Calculated properties

We ran MS2 on a sheet of SnO and found that its calculated smallest direct gap is 3.411 eV. When ordered Al0.5Ga0.5BP2 [P-42m] is calculated with SCAN, the calculated smallest direct gap is 1.014 eV. We ran PBE0@PBE on AlNO4 [P3_121] (+3% shear deformation between [0001] and [1-100]) and found that its calculated smallest direct gap is 8.748 eV. When wurtzite AlP (under an applied pressure of 0.5 GPa) is calculated with PBE0@PBE, the calculated smallest direct gap is 3.905 eV. In the lab, AlP (F-43m) at ambient pressure shows a smallest direct gap of 3.62 eV (experimental value from Madelung's handbook). We ran DFT-PBEsol on ordered Mg0.25Cd0.5Zn0.25O [Cm] (under uniaxial strain of -2.25% in the [100] direction) and found that its calculated smallest direct gap is 0.396 eV. When SnSSe [P2_1/m] (+0.8% biaxial strain parallel to (100)) is calculated with PBE+D3(BJ), the calculated smallest direct gap is 0.898 eV. We ran GW (G0W0 from LDA) on ordered BaSe0.5S0.5 [P4/mmm] (+3.6% biaxial strain parallel to (001)) and found that its calculated smallest direct gap is 3.177 eV. We ran r2SCAN+D3(BJ) on Sn2PbBaO6 [P4/mmm] (+2.4% shear deformation between [110] and [001]) and found that its calculated smallest direct gap is 2.726 eV. We ran PW91 on CdS [P6_3/mmc] (under an applied pressure of 3 GPa) and found that its calculated smallest direct gap is 0.647 eV. When CdS (P63mc) at ambient pressure is measured, the band gap is 2.5 eV. When Ti2ZrPb3O9 [P4/mmm] is calculated with DFT-PBEsol, the calculated smallest direct gap is 1.587 eV. When SrH4O3 [Pmc2_1] is calculated with HSE06@PBE, the calculated smallest direct gap is 6.279 eV. We ran HSE06+D3(BJ) on NbLaO4 [P-4m2] (in the YNbO4 lattice) and found that its calculated smallest direct gap is 2.672 eV. In experiments on unstrained NbLaO4 (monoclinic fergusonite, C2/c), the band gap is 4.35 eV (powder, UV-vis diffuse reflectance). When BaPO3 [P2_1/c] (uniaxial ε_[100] = +3%, ε⊥ = 0) is calculated with HSE06@PBE, the calculated smallest direct gap is 6.466 eV. When GaCuSSe [Pmm2] is calculated with GW (G0W0 from PBE), the calculated smallest direct gap is 0.444 eV. In the lab, GaCuSSe (I-42d) shows a band gap of 2.08 eV (experimental value quoted from Samanta). We ran HSE06@PBE on ZnCd6STe6 [Cm] (+0.5% biaxial strain parallel to (100)) and found that its calculated smallest direct gap is 1.411 eV. When AgLiClBr [P4/mmm] is calculated with PBE0@PBE, the calculated smallest direct gap is 5.143 eV. We ran RPBE on ordered Cd0.5Zn0.5S0.5Se0.5 [R3m] and found that its calculated smallest direct gap is 1.284 eV. In the lab, Cd0.5Zn0.5S0.5Se0.5 (wurtzite, P63mc) shows a band gap of 2.45 eV (film, 300 K, optical transmission). We ran DFT (LDA) on ordered CsAl0.5Ga0.5S2 [C2] ((001) biaxial strain, ε∥ = +2.4%, ε⊥ = 0) and found that its calculated smallest direct gap is 2.810 eV. We ran DFT-PBEsol on ordered Ga0.5Al1.5O3 [R3] (under uniaxial strain of +4.5% in the [0001] direction) and found that its calculated smallest direct gap is 4.426 eV. Experimentally, Ga0.5Al1.5O3 (alloy, R-3c) has a band gap of 7.88 eV (film, XPS energy-loss onset). We ran HSE06@PBE on TaSbO5 [Pm] and found that its calculated smallest direct gap is 3.985 eV. When SnZrO4 [Cmmm] is calculated with GW (G0W0 from PBE), the calculated smallest direct gap is 3.681 eV. When 6H-ZnS ((0001) biaxial strain, ε∥ = +1.6%, ε⊥ = 0) is calculated with HSE06@PBE, the calculated smallest direct gap is 3.225 eV. In the lab, unstrained ZnS (6H, P63mc) shows a band gap of 3.84 eV. We ran DFT-HSE06 on LuN [Fm-3m] and found that its calculated smallest direct gap is 1.623 eV. Experiment gives it a smallest direct gap of 1.55 eV (optical absorption edge). We ran HSE06@PBE on ordered Ga0.5Al0.5Sb [Cm] and found that its calculated smallest direct gap is 1.149 eV. When K3Sb2Cl9 [P321] is calculated with HSE06@PBE, the calculated smallest direct gap is 3.393 eV. We ran DFT-PBEsol on ordered Cd0.25Zn0.75Te [P3m1] and found that its calculated smallest direct gap is 0.683 eV. When Cd3MgS3Se [P3m1] is calculated with DFT-PBE, the calculated smallest direct gap is 1.361 eV. We ran DFT-PBEsol on ordered W0.5Mo0.5Se1.5Te0.5 [P3m1] (uniaxial ε_[11-20] = -2.25%, ε⊥ = 0) and found that its calculated smallest direct gap is 1.045 eV. When ordered Rb0.5Li0.5TaO3 [R32] is calculated with HSE06@PBE, the calculated smallest direct gap is 4.150 eV. When Ga2AsI [P3m1] is calculated with rev-vdW-DF2, the calculated smallest direct gap is 0.376 eV. When InBr [Pm-3m] is calculated with PBE0, the calculated smallest direct gap is 2.355 eV. In experiments on InBr (Cmcm), the smallest direct gap is 2.33 eV (2 K, polarised reflection). We ran GW (G0W0 from PBE) on TaNbO5 [Pm] (at 8 GPa) and found that its calculated smallest direct gap is 4.634 eV.